Calculated properties

| formula | symmetry | case | functional | remark | result | experimental value |
|---|---|---|---|---|---|---|
| Hf2PtS2Te2Se2 | Cm | - | PET-OMat-S (machine-learned potential) | doubtful: it includes the strain energy of another functional's geometry | Hf2PtS2Se4–Hf2PtS2Te4 mixing energy (Cm endmembers as reference) 36.71 meV atom⁻¹ | - |
| γ-TeO2 | P212121 | As incorporated on the O sublattice (As_{O}) (next to 1 Te), site fraction 1/16 | PBEsol+D3(BJ) | doubtful | calculated width of the largest electronic gap close to EF 1.226 eV | TeO2 (P41212): optical gap = 3.69 eV (from a Tauc plot for an indirect gap, at room temperature, by diffuse reflectance, on a powder) |